Simulation summary

crystal; symmetry; system; theory; result; lab value
double perovskite Na2TiTeO6; -; -; HSE06; calculated minimum direct energy gap 3.63 eV; -
PtHfTe; P4/nmm, #129; -; r2SCAN; enthalpy of formation -0.93 eV atom⁻¹; -
NiZrF6; Fm-3m, #225; -; PBE; "shear modulus 35 GPa; Young's modulus 91 GPa"; -
AcSn2Br7; P21/m, #11; -; r2SCAN+rVV10; enthalpy of formation -1.43 eV atom⁻¹; -
KBF4; I-4; -; PBE; average volume per atom 15.5 A^3/atom; KBF4 (Pnma): volume = 13.97 Å³/atom (diffraction)
Tm3Pt4Ge4; Immm, #71; -; PBE; average volume per atom 18.5 A^3/atom; -
A-site-ordered perovskite Cu3Mn4ThO12; -; -; r2SCAN+U; magnetic moment 0.55 μ_B/atom; saturation moment per atom = 0.47 μB (perovskite-like, powder, neutron diffraction)
OsRhGeP7; P1, #1; -; r2SCAN; magnetic moment 0.00 μ_B/atom; -
Ca3Fe2O4Br2; I4/mmm, #139; -; r2SCAN+rVV10; magnetic moment 0.00 μ_B/atom; -
Fe5B; Cmcm, #63; -; r2SCAN; magnetic moment 2.06 μ_B/atom; -
CrNiP; Pnma, #62; -; PBE; "crystallographic density D_x 6.80 g/cm^3; signed distance to the hull of all other phases (positive above) -59 meV per atom; E_coh per atom 4.64 eV atom⁻¹; Fermi-level density of states 0.70 per eV per atom"; -
CuSbF5; P21, #4; -; constrained RPA (on PBEsol's bands without spin); "constrained-RPA on-site interaction U for the frontier d manifold 3.2 eV; U/W (cRPA, frontier d bands) 2.38; energy cost of moving an electron between two ions divided by the hopping broadening of its orbitals 2.29"; -
Ba2BiO3I; R-3, #148; -; r2SCAN+rVV10; calculated minimum direct energy gap 4.00 eV; -
Y6OsCd2; Immm; -; r2SCAN; enthalpy of formation -0.24 eV atom⁻¹; -
SbONCl8; C2, #5; -; r2SCAN+D4; enthalpy of formation -0.47 eV atom⁻¹; -
Li3NbO4; P-43m, #215; -; HSE06; enthalpy of formation -2.47 eV atom⁻¹; -
BaNi6Sb2; Cmcm, #63; -; r2SCAN; magnetic moment 0.22 μ_B/atom; -
rosiaite (PbSb2O6); -; -; an optimally tuned hybrid (PBE-based); "short-range HFX fraction α_SR (tuned) 24.6 %; position variance ⟨r²⟩ − ⟨r⟩² of the tuning Wannier function 0.93 Å²"; -
pyrite-type PtBi2; Pa-3; -; PBE; average volume per atom 26.6 A^3/atom; volume = 25.09 Å³/atom (diffraction)
AuCd4; P-3m1, #164; -; r2SCAN; magnetic moment 0.00 μ_B/atom; -
SrPt2Al2; P4/nmm, #129; -; r2SCAN; magnetic moment 0.00 μ_B/atom; -
ZrW2; Fd-3m, #227; -; PBE; "shear modulus 87 GPa; Young's modulus 229 GPa"; -
spinel CdIn2Se4; -; gap: G0W0, wavelength: 589, thickness: 500; r2SCAN+rVV10; calculated Kane energy E_P of the lowest direct interband transition 0.00 eV; -
KBa2ScS4; Cmmm, #65; -; r2SCAN+rVV10; average volume per atom 28.2 A^3/atom; -